## Cu3YP2 [P-3m1, no. 164]
r2SCAN results
volume: 15 Å³ per atom

## Bi2HfBaO8 [C2/m, no. 12]
MACE-MPA-0 (machine-learned potential) results
volume: 17 Å³ per atom

## wurtzite CdO, +1% axial strain in the [11-20] direction
LDA results
volume: 15 Å³ per atom
measured: unstrained CdO (Fm-3m): volume 12.94 Å³/atom (diffraction)

## GeHfO4 [Amm2, no. 38]
r2SCAN results
volume: 23 Å³ per atom
measured: GeHfO4 (I41/a): volume 10.34 Å³/atom (diffraction)

## wurtzite CdSe [P63mc]
MACE-MPA-0+D3(BJ) (machine-learned potential) results
volume: 29 Å³ per atom
measured: volume 28.05 Å³/atom (diffraction)

## Nb2Se [P4/nmm, no. 129]
r2SCAN+D3(BJ) results
volume: 19 Å³ per atom
measured: Nb2Se (C2/m): volume 18.51 Å³/atom (diffraction)

## NbSi2C3 [P3m1, no. 156]
r2SCAN results
volume: 12 Å³ per atom

## CoNiGeSi [Pm], -0.5% biaxial strain in the (001) plane
r2SCAN results
volume: 12 Å³ per atom

## MgZn3STe3 [R3m]
PBEsol results
volume: 27 Å³ per atom

## GeSe [Pm-3m]
WC results
volume: 20 Å³ per atom
measured: GeSe (Pnma): volume 22.91 Å³/atom (diffraction)

## NiMo8 [I4/mmm, no. 139]
r2SCAN results
volume: 15 Å³ per atom

## Hf2Ga2O7 [C2/m, no. 12]
HSE06 results
volume: 13 Å³ per atom

## CdMg3NaP3 [Pmm2, no. 25]
PET-OMat-S (machine-learned potential) results
volume: 23 Å³ per atom

## 2H delafossite AlCuO2, +2.4% axial strain in the [11-20] direction
HSE06 results
volume: 10 Å³ per atom
measured: unstrained AlCuO2 (P63/mmc): volume 9.99 Å³/atom (diffraction)

## GaZnAg6 [P4/mmm, no. 123]
HSE06 results
volume: 17 Å³ per atom

## Sn2Si5C [I-4, no. 82], +3.6% (001) biaxial strain
r2SCAN results
volume: 21 Å³ per atom